Simulation summary

- CsRb$_3$K$_2$Bi$_2$ intermetallic (No. 156), neutral Cs$_{K}$ (next to 3 Bi, 3 Cs and 3 Rb), supercell size: 32 atoms, reference: pure elements: PBEsol ΔE$_f$ 0.16 eV
- La5FeAg2 (Pbam), (010) surface, 12.2 Å film: HSE06 electronic DOS in a window of about ±0.2 eV centered on the Fermi energy 0.730 states/eV per atom
- lanthanum nickel phosphide LaNiP (No. 194), Pd$_{Ni}$, 1-in-12 replacement: HSE06 electronic DOS in a window of about ±0.4 eV centered on the Fermi energy 0.345 states/eV per atom
- Cs3Rb2I5 (C2/m): PET-MAD-S 1.6 (machine-learned potential) frequency of the lowest Γ-point optical mode (negative values denote imaginary frequencies) 26.89 cm⁻¹
- BCCuY (100) (No. 129), 7.1 Å thin film: OFR2 (remark: doubtful: it includes the strain energy of another functional's geometry) surface energy 2.08 J/m^2
- MoS$_2$Se$_2$W (No. 31), Ga$_{W}$, 1-in-4 replacement: LDA calculated largest E$_g$ near the Fermi energy 0.278 eV, calculated occupied-unoccupied gap 0.000 eV; vs expt.: MoS2Se2W (alloy, P63/mmc): optical gap 1.74 eV (nanostructure, UV-Vis absorbance)
- ScHfIr$_2$ intermetallic, (100) film, approximately 9 Å thick, {110} in cubic notation: HSE06 calculated E$_{gap}$ 0.00 eV
- Cu2InMnSe4 (I-42m, no. 121), nickel-on-manganese substitution, 1 in every 4 substituted: r²SCAN substitutional energy 1.49 eV
- In6Ga2As5Sb3 (Cm), neutral Sb-on-As antisite (site 5 of 5), 32-atom cell: r²SCAN0 calculated largest E$_g$ near the Fermi energy 1.130 eV, calculated occupied-unoccupied gap 1.130 eV
- Ta2WVS8 (P3m1, no. 156), antimony-on-sulfur substitution (site 6 of 8), 1 in every 24 substituted: r²SCAN electronic DOS in a window of about ±0.4 eV centered on the Fermi energy 0.429 states/eV per atom, electron spin polarization in an energy window around E$_F$ -18.15 %, total magnetization of the cell 7.14 Bohr magnetons, maximum local spin moment 1.021 Bohr magnetons
- As$_3$P$_2$SbY$_6$ (No. 8): PET-OMAD-S (machine-learned potential) transverse elastic wave velocity in the polycrystal 2.958 km/s, Θ$_D$ (elastic) 339.5 K
- IrAgCu2Al4 (P3m1): OFR2 electronic DOS in a window of about ±0.4 eV centered on the Fermi energy 0.240 states/eV per atom
- Bi$_2$CaCdNPSr$_4$ (No. 99): LDA formation enthalpy -0.99 eV atom⁻¹
- pyrite-type zinc peroxide, B dopant on a Zn site, 1 in every 8 substituted: r²SCAN total magnetization of the cell 1 Bohr magnetons, maximum local spin moment 0.329 Bohr magnetons
- orthorhombic calcium metagermanate perovskite (001), 7.9 Å thin film: PBEsol E$_{vac}$ − E$_{VBM}$ 6.13 eV
- hafnium zirconium nitride Hf$_3$ZrN (No. 221): MS-B86bl mean atomic volume 18.1 Å^3/atom
- lanthanum cobalt aluminum silicide La$_3$CoAl$_3$Si$_2$ (No. 189): PBEsol formation enthalpy -0.60 eV atom⁻¹
- SrPtIn intermetallic (No. 189), (10$\bar{1}$0) surface plane, 13.1 Å thin film: r²SCAN calculated E$_{gap}$ 0.00 eV
- strontium scandium rhodium oxide Sr$_3$ScRhO$_6$ (No. 167): RS-DDH calculated largest E$_g$ near the Fermi energy 4.730 eV, calculated occupied-unoccupied gap 4.730 eV
- cobalt platinum palladium silicide Co$_2$PtPdSi$_2$ (No. 99), neutral V$_{Si}$ (next to 4 Co, 1 Pd and 4 Pt), supercell size: 24 atoms, reference: pure elements: PBEsol ΔE$_f$ 3.40 eV
- Y2HfO5 (C2/c), neutral O vacancy (site 3 of 3), 32-atom cell: HSE06 average nearest-neighbor outward relaxation at the defect site 0.017 Å, greatest distance moved by any host atom 0.053 Å
- AsAu$_4$Ge$_3$Sr$_2$ (No. 21), Pb$_{Ge}$ (4-fold site), 1-in-9 replacement: HISS electronic DOS in a window of about ±0.4 eV centered on the Fermi energy 0.306 states/eV per atom
- GeNb$_4$Se$_8$ (No. 2): r²SCAN+rVV10 electronic DOS in a window of about ±0.4 eV centered on the Fermi energy 0.490 states/eV per atom
- Fe$_2$PtNi intermetallic (No. 166), (11$\bar{2}$0) surface plane, 5.2 Å thin film: HSE12s electronic DOS in a window of about ±0.2 eV centered on the Fermi energy 0.292 states/eV per atom, electron spin polarization in an energy window around E$_F$ -25.33 %, maximum local spin moment 3.498 Bohr magnetons
- Rh$_2$In$_2$Sn intermetallic (No. 164), (10$\bar{1}$0) surface plane, 3.8 Å thin film: HSE06 calculated E$_{gap}$ 0.00 eV
- ZrV$_2$O$_7$ (zirconium vanadate) (No. 205): PBEsol calculated largest E$_g$ near the Fermi energy 2.544 eV, calculated occupied-unoccupied gap 2.544 eV; vs expt.: optical gap 2.05 eV (ceramic, 298 K, UV-vis absorption)
- F$_4$Fr$_5$H (001) (No. 87), 12.3 Å thin film: HSE06 distance between the top and bottom atomic planes of the slab 9.520 Å, shortest nearest-neighbor distance 2.977 Å
- ZrZn$_3$ intermetallic (No. 194), (0001) surface plane, 10.8 Å thin film: PBEsol E$_{vac}$ − E$_F$ 3.91 eV
- Mg$_2$STe (No. 156): r²SCAN K$_0$ 46 GPa
- C$_5$Hf$_5$NTi (No. 10), neutral C$_{i}$, 24-atom host supercell: r²SCAN electronic DOS in a window of about ±0.4 eV centered on the Fermi energy 0.170 states/eV per atom
- Sc$_5$Sn$_3$ intermetallic (No. 193), Bi$_{Sn}$, 1-in-12 replacement: HSE06 electronic DOS in a window of about ±0.4 eV centered on the Fermi energy 0.500 states/eV per atom
- Cl$_2$HLa (No. 160), sheet, 1L: r²SCAN+D3(BJ)-ATM+SOC formation enthalpy -2.13 eV atom⁻¹